rhombohedral Sr3VBiO8 (R3m, No. 160) by TM (remark: doubtful) -> mh* (harmonic average over directions) 4.609 m0
rhombohedral vanadium(IV) telluride (R3m, No. 160) by BEEF-vdW -> cell volume per atom 27.4 Å³ per atom; vs measured: VTe2 (C2/m): volume 24.47 Å³/atom (diffraction)